At the r2SCAN level, N substituting for O (site 3 of 3) in TiV3O8 (Cmmm) (1 in 16) shows a lattice parameter along the a axis of 6.390 Å, a b of 6.640 Å, a unit-cell parameter c of 5.748 Å, an average of the 3 shortest interatomic distances from the doping site of 1.947 Å and a ΔV_atom/V_atom of 2.693 %. According to PBEsol, Ni4AuCuSn2 (R-3m) has a lattice parameter along the a axis of 4.235 Å and a unit-cell parameter c of 20.93 Å. At the r2SCAN level, substitutional Cl on the Se site (next to 1 Mg and 3 Zn) in Zn2MgSeTe2 (Cm) (dopant: Cl, 25%) shows a lattice parameter along the a axis of 16.23 Å, a b of 4.359 Å and a unit-cell parameter c of 10.19 Å. According to PBEsol, Ni2CaP2 (I4/mmm) has a lattice parameter along the a axis of 3.865 Å, a unit-cell parameter c of 9.258 Å, a theoretical density of 5.269 g/cc, a mean distance to the closest neighbouring atom of 2.399 Å and a shortest interatomic distance of 2.257 Å. Measurements on it find a = 3.916, c = 9.363 Å.